Computed values

Q: What does DFT-r2SCAN give for Ga5Mn2 [P4/mbm]?
A: The modulus of elasticity in shear is 60 GPa and the Young's modulus is 145 GPa.

Q: What does DFT-r2SCAN give for Co5Ni16Zr3 [P-43m]?
A: The incompressibility is 191 GPa.

Q: What does DFT-r2SCAN give for GaOSr [C2/m]?
A: The volume is 19 Å³/atom.

Task: estimate the DFT-r2SCAN result for Ge5Mn6SiTa3Ti3 [Amm2].
Answer: volume 15 Å³/atom

Task: estimate the DFT-r2SCAN result for Co3Cu4Ni2Pd [P4/mmm].
Answer: incompressibility 191 GPa

Q: What does DFT-r2SCAN give for Al6Fe3MoSi2 [P4/nmm]?
A: The maximum magnetic moment on an individual atom is 1.24 Bohr magnetons, the magnetisation μ0M is 0.00 T, the magnitude of the spin polarization at the Fermi level is 0.00 % and the energy of the lowest non-ferromagnetic order relative to the ferromagnetic state is -114 meV per magnetic atom.

Task: estimate the DFT-r2SCAN result for LiPt2Al [I4/mmm].
Answer: density 13.20 g/cc, signed distance to the hull of all other phases (positive above) -60 meV per atom, atomisation energy per atom 5.15 eV per atom and DOS at EF 0.17 per eV per atom

Task: estimate the DFT-r2SCAN result for AlGe [P-1].
Answer: ΔEf 0.0 eV per atom

Q: What does r2SCAN+rVV10 give for K3Mn5Al2Ge2O18 [P21]?
A: The density is 3.64 g/cc, the signed distance to the hull of all other phases (positive above) is 45 meV per atom and the atomisation energy per atom is 5.17 eV per atom.

Q: What does DFT-r2SCAN give for N5ScW2 [P-3] (remark: the magnetic order is undecided)?
A: The maximum magnetic moment on an individual atom is 0.19 Bohr magnetons, the magnetisation μ0M is 0.04 T, the magnitude of the spin polarization at the Fermi level is 30 % and the energy of the lowest non-ferromagnetic order relative to the ferromagnetic state is 0.0 meV per magnetic atom.

Q: What does r2SCAN+U give for CuO2Ti [Pmm2]?
A: The volume is 12 Å³/atom.

Q: What does DFT-r2SCAN give for a CrGeTi(210) slab [Pnma]?
A: The surface energy γ is 1.7 J/m^2.

Q: What does DFT-r2SCAN give for MgSc5Si [C2/m] (remark: the magnetic order is undecided)?
A: The maximum magnetic moment on an individual atom is 0.51 Bohr magnetons, the magnetisation μ0M is 0.00 T and the magnitude of the spin polarization at the Fermi level is 0.00 %.

Task: estimate the DFT-r2SCAN result for the (311) surface of Nb6BiSb [Fmmm].
Answer: surface energy γ 1.3 J/m^2

Q: What does r2SCAN+U give for Ca11Fe2O14 [P-3m1]?
A: The incompressibility is 122 GPa.

Q: What does r2SCAN+rVV10 give for BiCGaO5 [Pbcm]?
A: The ΔEf is -1.6 eV per atom.

Task: estimate the r2SCAN+rVV10 result for As2Ba4Te [Cc].
Answer: volume 37 Å³/atom

Q: What does DFT-r2SCAN give for NbCoOs [Imma]?
A: The density is 13.12 g/cc, the atomisation energy per atom is 6.55 eV per atom and the DOS at EF is 0.786 per eV per atom.

Task: estimate the DFT-r2SCAN result for Co4MnSe8 [F-43m].
Answer: magnetization M 0.2 Bohr magnetons per atom

Q: What does DFT-r2SCAN give for IrMgY [Pnma]?
A: The volume is 20 Å³/atom.

In experiments on Al3Sc (Pm-3m), the shear modulus is 68 GPa and the Young's modulus is 166 GPa (L1_2, 298 K).
Task: estimate the DFT-PBEsol result for L12 Al3Sc.
Answer: modulus of elasticity in shear 75 GPa and Young's modulus 177 GPa

When FeTe2 (Pnnm) is measured, the volume is 21.44 Å³/atom (diffraction).
Task: estimate the DFT-r2SCAN result for FeTe2 [Pa-3].
Answer: volume 25 Å³/atom

Q: What does DFT-r2SCAN give for BiGaGe2 [R3m]?
A: The magnetization M is 0.0 Bohr magnetons per atom.

Task: estimate the DFT-HSE06 result for BiNaO6ReTi [R3].
Answer: maximum magnetic moment on an individual atom 1.40 Bohr magnetons, magnetisation μ0M 0.00 T and energy of the lowest non-ferromagnetic order relative to the ferromagnetic state -46 meV per magnetic atom